Calculated properties

Task: estimate the r2SCAN+D3(BJ) result for Pt3TeS2Se3 (P3m1).
Answer: lattice constant a 3.714 Å, lattice constant c 15.75 Å, density 8.950 g/cm³ and mean distance to the nearest neighbour 2.500 Å

Task: estimate the PET-MAD-S 1.6+D3(BJ) (machine-learned potential) result for O (C2/m).
Answer: volume 12 Å³/atom

Task: estimate the r2SCAN result for SrLaLiSSe2 (Cmcm).
Answer: calculated band gap 2.2 eV

Task: estimate the r2SCAN+rVV10 result for Rh2Cr (Immm) (remark: not the ground state; doubtful: a missing or small moment may come from starting with too little spin, or none).
Answer: volume 13 Å³/atom

Task: estimate the r2SCAN result for ZnMgFr2I6 (P-3m1).
Answer: mean electron effective mass 0.71 m_e

Task: estimate the r2SCAN result for PbCdGeO4 (Pmc2_1).
Answer: volume 14 Å³/atom

Q: What does LDA give for Zn2ZrO4 (Imma)?
A: The formation energy is -2.5 eV/atom.

Task: estimate the PBEsol result for V2TaSiC4 (P3m1) (ε_biax = +2% in the (10-10) plane) (remark: without LO-TO splitting).
Answer: highest zone-center phonon frequency 721 cm-1

Q: What does r2SCAN give for SnMg2SiN4 (I-42m) (at a pressure of 20 GPa) (remark: without LO-TO splitting)?
A: The highest zone-center phonon frequency is 894 cm-1.

Task: estimate the HISS result for CrGe4 (Im-3m).
Answer: net magnetic moment 0.6 μB/atom

Q: What does PBEsol give for K2TaNbO6 (Imm2) (-2% biaxial strain in the (010) plane) (remark: doubtful: the cell's symmetry or starting geometry may have kept it from a lower structure)?
A: The mean electronic relative permittivity is 5.856.

Task: estimate the GW (G0W0 from r2SCAN) result for HgPdF6 (R-3) (lattice parameters set to NiHgF6 values).
Answer: calculated smallest direct gap 4.215 eV

Q: What does PBEsol give for GaAlN2 (P3m1) (at 3 GPa) (remark: doubtful)?
A: The lattice thermal conductivity along the c axis at 300 K is 127.3 W/(m K).

Q: What does LDA give for Al2GaAs3 (P3m1) (ε_biax = +2.4% in the (11-20) plane)?
A: The volume is 23 Å³/atom.

Task: estimate the DD-r2SCANH+SOC result for PtSn2HfS8 (C2/m) (ε_biax = +3% in the (100) plane).
Answer: calculated band gap 1.7 eV

Task: estimate the SevenNet-0 (machine-learned potential) result for Ag3Sc2 (I4/mmm).
Answer: shear modulus (Hill average) 18.99 GPa, Young's modulus (Hill average) 52.86 GPa, elastic constant C11 92.12 GPa, elastic constant C12 74.17 GPa, elastic constant C13 75.17 GPa and elastic constant C33 103.7 GPa

Task: estimate the PET-MAD-S 1.6 (machine-learned potential) result for high-pressure clinoenstatite (MgSiO3) (C2/c) (at 2 GPa).
Answer: volume 10 Å³/atom
As measured, MgSiO3 (Pbca) at ambient pressure has a volume of 10.42 Å³/atom (diffraction).

Q: What does r2SCAN give for Sr4P2BrI (R-3m)?
A: The density is 3.853 g/cm³, the mean distance to the nearest neighbour is 3.125 Å, the lattice constant a is 4.499 Å, the lattice constant c is 45.67 Å and the mean distance from the P site to its 6 nearest neighbours is 3.015 Å.

Task: estimate the r2SCAN result for tau-AlMn (P4/mmm) (ε_biax = -0.8% in the (110) plane).
Answer: volume 13 Å³/atom

Task: estimate the r2SCAN result for Ga4ZnMgO8 (R3m).
Answer: lattice constant a 5.878 Å, lattice constant c 14.34 Å, density 5.765 g/cm³ and mean distance to the nearest neighbour 1.932 Å

Q: What does r2SCAN give for BiCa2Sb2 (Immm)?
A: The longest distance from Sb to its first shell of neighbours is 3.433 Å.

Task: estimate the revTPSS result for Mn2OsC6As6 (P-31m).
Answer: net magnetic moment 0.7 μB/atom

Q: What does r2SCAN give for ZrTiGe (P4/nmm) (remark: doubtful: the average over energy may be far from the value at the Fermi level itself, and can even change the other way)?
A: The density of states within about 0.2 eV of the Fermi level is 0.793 states/eV per atom.

Q: What does HSE06 give for GaIn2P3 (Cmc2_1)?
A: The calculated smallest direct gap is 1.699 eV.

Task: estimate the rVV10 result for SnTi4S5Se5 (P3m1).
Answer: volume 22 Å³/atom

Task: estimate the PBEsol result for AlHf2N3 (Immm).
Answer: volume 11 Å³/atom

Task: estimate the PBEsol result for GaAl3In2As4Sb2 (Cm).
Answer: shear modulus (Hill average) 30.02 GPa, Young's modulus (Hill average) 76.75 GPa, highest zone-centre vibration of the computed cell 345.4 cm⁻¹, energy of mixing from InGa2As2Sb and InAl2As2Sb in the Cm structure 1.672 meV/atom, Poisson's ratio (Hill average) 0.278 and Vickers hardness (empirical estimate) 4.534 GPa

Task: estimate the rSCAN result for B4N3P (Pm).
Answer: calculated smallest direct gap 1.932 eV

Task: estimate the HSE06 result for MoLi3Se3F3 (R3).
Answer: formation energy -1.6 eV/atom

Task: estimate the r2SCAN+D4 result for CuAcOTe (P4/nmm).
Answer: static dielectric constant 17

Q: What does r2SCAN give for SnCdK2S4 (I-42m) (at a pressure of 6 GPa)?
A: The static dielectric constant is 8.

Q: What does N12-SX give for chalcopyrite CuInS2 (I-42d) (+1% biaxial strain in the (001) plane)?
A: The calculated smallest direct gap is 1.321 eV, the energy relative to the unstrained cell is 0.873 meV/atom and the mean in-plane stress, positive in tension is 0.768 GPa.
Experimentally, unstrained CuInS2 (I-42d) has a band gap of 1.53 eV (bulk).